Calculated properties

At the DFT-HSE06 level, Mg<sub>7</sub>Se<sub>2</sub>Te<sub>5</sub> (R3m, no. 160) shows a calculated E<sub>g</sub> (direct) of 2.706 eV.
According to DFT-HSE06, ordered Hg<sub>0.75</sub>Zn<sub>0.25</sub>Te (Amm2, no. 38) (at 2 GPa) has a calculated E<sub>g</sub> (direct) of 0.485 eV.
According to r2SCAN+rVV10, Zn2SSe (Pmc21) has a calculated E<sub>g</sub> (direct) of 2.212 eV.
At the PBE0+SOC level, monoclinic AlNbO<sub>4</sub> (+3% uniaxial strain along [010]) shows a calculated E<sub>g</sub> (direct) of 6.023 eV.
According to AM05, Ca<sub>2</sub>ZrTiO<sub>6</sub> (C2/m, no. 12) has a calculated E<sub>g</sub> (direct) of 2.814 eV.
According to DFT-HSE06, GaAl2BN4 (I-4) has a calculated E<sub>g</sub> (direct) of 4.319 eV.
According to DFT-r2SCAN, Ga<sub>2</sub>AlBN<sub>4</sub> (P-42m, no. 111) (-0.75% biaxial strain in the (001) plane) has a calculated E<sub>g</sub> (direct) of 3.415 eV.
At the revPBE0 level, InAl<sub>2</sub>N<sub>3</sub> (Imm2, no. 44) shows a calculated E<sub>g</sub> (direct) of 3.715 eV.
At the DFT (LDA) level, Na<sub>2</sub>AuAs (Cmcm, no. 63) shows a calculated E<sub>g</sub> (direct) of 0.240 eV.
According to GW (G0W0 from HSE06), Sr<sub>3</sub>Sc<sub>4</sub>O<sub>9</sub> (R-3, no. 148) has a calculated E<sub>g</sub> (direct) of 5.704 eV.
At the DFT-HSE06 level, Ca<sub>4</sub>N<sub>2</sub>ClI (P-6m2, no. 187) (at 8 GPa) shows a calculated E<sub>g</sub> (direct) of 3.487 eV.
According to DD-r2SCANH, ordered In<sub>0.5</sub>Al<sub>0.5</sub>P (P-4m2, no. 115) has a calculated E<sub>g</sub> (direct) of 2.339 eV. In experiments on In0.5Al0.5P (alloy, F-43m), the smallest direct gap is 2.61 eV (film, 6e+17 carriers per cm³, p-type cladding layer in laser structure, photoreflectance).
At the RS-DDH level, Na<sub>3</sub>HF<sub>2</sub> (Immm, no. 71) shows a calculated E<sub>g</sub> (direct) of 9.284 eV.
According to GLLB-SC, HfSeH<sub>2</sub> (R3m, no. 160) has a calculated E<sub>g</sub> (direct) of 1.574 eV.
At the DFT-HSE06 level, Cs<sub>2</sub>PtF<sub>4</sub>Cl<sub>2</sub> (I4/mmm, no. 139) shows a calculated E<sub>g</sub> (direct) of 3.587 eV.
According to DFT-HSE06, Hg<sub>4</sub>ZnS<sub>2</sub>Se<sub>3</sub> (Imm2, no. 44) has a calculated E<sub>g</sub> (direct) of 0.382 eV.
According to B3PW91, CaCdAsH (P63mc) has a calculated E<sub>g</sub> (direct) of 2.335 eV.
At the DFT-r2SCAN level, Mo<sub>2</sub>SSe<sub>2</sub>Te (Pm, no. 6) (+2% biaxial strain in the (001) plane, other dimensions held) shows a calculated E<sub>g</sub> (direct) of 1.352 eV.
At the DFT-HSE06 level, Ba<sub>2</sub>SH<sub>2</sub> (P-3m1, no. 164) (at 6 GPa) shows a calculated E<sub>g</sub> (direct) of 3.088 eV.
According to DFT-HSE06, B<sub>2</sub>NP (P-4m2, no. 115) (+1.2% biaxial strain in the (110) plane) has a calculated E<sub>g</sub> (direct) of 2.241 eV.
At the DFT-HSE06 level, In<sub>2</sub>TiF<sub>6</sub> (C2/m, no. 12) (+4.5% shear strain between [001] and [010]) shows a calculated E<sub>g</sub> (direct) of 2.429 eV.
According to revPBE0, chalcopyrite ZnGeSb<sub>2</sub> (I-42d, no. 122) has a calculated E<sub>g</sub> (direct) of 1.003 eV.
According to TASK, In<sub>4</sub>NPAs<sub>2</sub> (P-4m2, no. 115) has a calculated E<sub>g</sub> (direct) of 0.183 eV.
At the mBEEF level, Pb<sub>2</sub>BO<sub>3</sub>Br (P321, no. 150) shows a calculated E<sub>g</sub> (direct) of 3.923 eV. Measurements on Pb2BO3Br (P321) find a band gap of 3.33 eV (UV absorption edge).